Computed values

With LDA, we obtain for AlGaO3 in Pnma a calculated energy gap of 2.36 eV. Measurements on AlGaO3 (alloy, R-3c) find a band gap of 6.45 eV (film, XPS energy-loss onset).
Calculations on Ru4Ge3Si in R3 (-1.5% biaxial strain in the (0001) plane) with r2SCAN yield an a of 6.746 Å, a cell parameter along the c axis of 8.353 Å, a calculated density of 9.840 g cm⁻³, an average nearest-neighbor distance of 2.426 Å, a minimum first-shell coordination distance d_min of Ge of 2.426 Å and a maximum distance from Ge to its first-shell neighbors of 2.989 Å.
With WC, we obtain for cubic Mg₂PtGa in F4̄3m (on the lattice of Li2PtGa) a density of states within about 0.2 eV of the Fermi energy of 0.243 states/eV per atom and an average Fermi velocity of 10.25 10⁵ m/s.
Calculations on α-silicon nitride in P31c with rSCAN (remark: doubtful: it includes the strain energy of another functional's geometry) yield an E_form of -1.34 eV atom⁻¹. When it is measured, the formation enthalpy is -1.227 eV/atom (powder, 298.15 K, fluorine combustion calorimetry).
Calculations on trigonal lanthanum lutetium oxide in P3m1 (-1% biaxial strain in the (0001) plane) with r2SCAN yield a cell volume per atom of 14.5 Å³/atom.
Calculations on tetragonal Fe₄Co₃Ni in P4/mmm with PBEsol yield a cell volume per atom of 11.0 Å³/atom.
With PET-OMat-S (machine-learned potential), we obtain for Au2AlSn in P-6m2 (-2.25% uniaxial strain along [0001]) (remark: without LO-TO splitting) a maximum zone-center phonon frequency (no LO-TO splitting) of 188 1/cm.
Calculations on rhombohedral silver aluminate in R3m (at 1.5 GPa) with RPBE+D3+SOC (remark: doubtful) yield a directionally averaged hole effective mass (harmonic mean) of 1.422 m0.
Calculations on tetragonal KAg₂PS₄ in I4̄2m with HSE06@PBE yield a calculated minimum direct band gap of 3.152 eV.
Calculations on tetragonal CdHgSe₂ in P4̄m2 with Stillinger-Weber (force field) yield an isotropic shear modulus μ (Hill approximation) of 24.59 GPa, a Hill Young's modulus EH of 63.81 GPa, an energy per atom referenced to the Pmn21 structure of 0.010 meV per atom, a νH of 0.298, a polycrystalline longitudinal sound velocity of 3.491 km/s and a transverse acoustic velocity vT in polycrystalline form of 1.874 km/s.
With PET-OMat-S (machine-learned potential), we obtain for tetragonal Pt₆GaPb in P4/mmm (+0.5% biaxial strain in the (100) plane) an energy difference ΔE with respect to the unstrained lattice of 0.325 meV per atom and an average in-plane normal stress (+ tensile, − compressive) of 0.623 GPa.
Calculations on orthorhombic TaGe in Cmmm with r2SCAN yield a cell volume per atom of 19.3 Å³/atom.